DFT results

| compound | space group | case | experiment | method | result |
|---|---|---|---|---|---|
| Sr2Ag3Sn6 | P-62m | 119Sn Mössbauer spectroscopy | - | r²SCAN | mean isomer shift against CaSnO3 or SnO2 2.31 mm/s |
| MoPt6Al | P4/mmm | - | - | r²SCAN | interband ε2 (0.5 eV) 63; interband ε2 (0.75 eV) 51; interband ε2 (1 eV) 34; interband ε2 (1.25 eV) 34; interband ε2 (1.5 eV) 39; interband ε2 (2 eV) 38 |
| Ca2Ge(PO4)2·2H2O | P-1 | - | - | r²SCAN | field gradient Vzz (Ca) -1.25 ×10²¹ V/m²; field gradient's asymmetry (Ca) 0.57; quadrupole coupling size (Ca) 1.23 MHz; highest NQR line (Ca) 0.255 MHz; field gradient Vzz (Ge) -3.98 ×10²¹ V/m²; field gradient's asymmetry (Ge) 0.68 |
| K2MnSnTe4 | I-42m | - | - | HSE | calculated band gap 1.52 eV |
| CuIn5Te8 | C2 | - | CuIn5Te8 (alloy, I-42m): band gap 0.94 eV (UV-vis absorption) | r²SCAN+rVV10 | calculated least direct gap 0.54 eV; calculated band gap with spin-orbit coupling 0.41 eV |
| SrScPuO6 | P-31c | - | - | r²SCAN | formation energy -3.03 eV per atom |
| LaRuPdSi2 | I-4m2 | - | - | r²SCAN | nearest neighbours (Pd–Si) 2.43 Å; nearest neighbours (Ru–Si) 2.43 Å; nearest neighbours (La–Si) 3.22 Å |
| ScTi2V | P4/mmm | - | - | r²SCAN | electrons per atom (filled shells, Sc 3d) 1.8; band centre from the Fermi level (filled shells, Sc 3d) -1.20 eV; electrons per atom (filled shells, Ti 3d) 2.9; band centre from the Fermi level (filled shells, Ti 3d) -1.25 eV; electrons per atom (filled shells, V 3d) 4.0; band centre from the Fermi level (filled shells, V 3d) -1.38 eV |
| C24H32N8O6S2 | P-1 | - | - | r²SCAN+rVV10 shifted to the HSE06 gap | onset of direct absorption at 1 per μm 4.42 eV; calculated onset above band gap 0.00 eV; onset of direct absorption at 10 per μm 4.47 eV; direct absorption at 589 nm 0.00 per μm; efficiency of an ideal solar cell 0.5 μm thick by direct absorption 0.0 % |
| La2NbIr3Ge4 | P-4m2 | - | - | r²SCAN | states at the Fermi level per eV per atom of its element (La 5d) 0.64; states at the Fermi level per eV per atom of its element (La 4f) 0.10; states at the Fermi level per eV per atom of its element (Nb 4d) 1.09; states at the Fermi level per eV per atom of its element (Ir 5d) 0.66; states at the Fermi level per eV per atom of its element (Ge 4s) 0.036; states at the Fermi level per eV per atom of its element (Ge 4p) 0.36 |
| Pr3Os4Ge13 | Pm-3n | - | - | r²SCAN | nearest neighbours (Os–Ge) 2.51 Å; nearest neighbours (Ge–Ge) 2.64 Å; nearest neighbours (Pr–Os) 3.24 Å |
| HfMoO4 | I41/amd | - | - | r²SCAN+U shifted to the HSE06 gap | refractive index at long wavelengths 2.40; electronic permittivity 5.74; refractive index at 589 nm 2.48; birefringence at long wavelengths 0.013; birefringence at 589 nm 0.017; Abbe number 24 |
| CoIr5 | Cmmm | - | - | r²SCAN | sizes of spin moments (with spin-orbit coupling, Co) 2.01 μB |
| elpasolite Rb2NaAlF6 | - | - | - | r²SCAN shifted to the HSE06 gap | onset of direct absorption at 10 per μm 10.31 eV; direct absorption at 589 nm 0.00 per μm; efficiency of an ideal solar cell 0.5 μm thick by direct absorption 0.0 % |
| Y3Mg3CuSn2 | P-62m | - | - | r²SCAN | colour CIELAB (L*) 78; colour CIELAB (a*) 0.00; colour CIELAB (b*) 3; colour CIELAB (C*) 3 |
| Ba2Ag2S3 | C2/m | - | - | r²SCAN+rVV10 | mean Bader charge (Ag) 0.29 e; mean Bader charge (Ba) 1.45 e; mean Bader charge (S) -1.16 e |
| La10MgTi7O30 | P3 | - | - | r²SCAN | electrons per atom (filled shells, O 2p) 4.8; band centre from the valence band top (filled shells, O 2p) -2.16 eV |
| SrMg8Al4 | I4/mmm | - | - | r²SCAN | volume 21.9 Å³ per atom |
| SrRuSn2 | P2_1/m | 119Sn Mössbauer spectroscopy | - | r²SCAN | mean isomer shift against CaSnO3 or SnO2 1.89 mm/s |
| RhPtZn2 | P4/mmm | - | - | r²SCAN | elastic constant (C11) 316 GPa; elastic constant (C12) 113 GPa; elastic constant (C13) 172 GPa; elastic constant (C33) 235 GPa; elastic constant (C44) 107 GPa; elastic constant (C66) 62.0 GPa |
| Pb3In2Cl8 | C2/m | - | - | r²SCAN+rVV10 | hole density of states mass 0.90 m_e; effective density of valence states at 300 K 2.1e+19 per cm³; distance to the next valence band 0.40 eV |
| CaMg14TiO16 | P4/mmm | - | - | r²SCAN+U | nearest neighbours (Mg–O) 2.02 Å; nearest neighbours (Ca–O) 2.14 Å; nearest neighbours (Ti–O) 2.14 Å |
| Rh8Zn5B4 | Cmmm | - | - | r²SCAN | states at the Fermi level per eV per atom of its element (Rh 4d) 0.30; states at the Fermi level per eV per atom of its element (Zn 3d) 0.009; states at the Fermi level per eV per atom of its element (B 2p) 0.13 |
| CrAmOS2 | C2/m | - | - | r²SCAN | mean Bader charge (Cr) 1.48 e; mean Bader charge (Am) 1.93 e; mean Bader charge (O) -1.27 e; mean Bader charge (S) -1.07 e |
| NaSr2PuTe4 | P2/m | - | - | r²SCAN+rVV10 | mean electron effective mass 13.00 electron masses |
| YScSi4CN6 | P6_3mc | - | - | r²SCAN shifted to the HSE06 gap | refractive index at 589 nm (across c) 2.40; refractive index at 589 nm (along c) 2.35 |
| BaPtIn2Sn | I4mm | - | - | r²SCAN | unscreened plasma energy of free electrons 4.90 eV; least unscreened plasma energy over polarisations 4.69 eV; lowest plasmon 11.17 eV; plasmonic quality −ε1/ε2 at 633 nm 0.17; sunlight absorbed by an opaque piece 42 %; daylight through a 10 nm film 27 % |
| Sc4GeSe2S | P2/m | - | - | r²SCAN | interband ε2 (3 eV) 6.9; interband ε2 (5 eV) 7.9 |
| Ba2HfS4 | I4/mmm | - | - | r²SCAN + SOC | valence spin splitting 0.00 meV; valence spin splitting coefficient α 0.00 eV Å; conduction spin splitting 0.00 meV; conduction spin splitting coefficient α 0.00 eV Å |
| ThNiSiH | P3m1 | - | - | r²SCAN | resistivity times mean free path along worst axis 23.6 ×10⁻¹⁶ Ω m² |
| V2Ni9Ga | P4/mmm | - | - | r²SCAN | magnetisation 0.079 T; spin polarisation at Fermi level 80 % |
| AgV2Te4 | I41/amd | - | - | r²SCAN + SOC | orbital moments (spins along c, Ag) 0.005 μB; orbital moments (spins along c, V) -0.046 μB; orbital moments (spins along a, Ag) 0.006 μB; orbital moments (spins along a, V) -0.032 μB |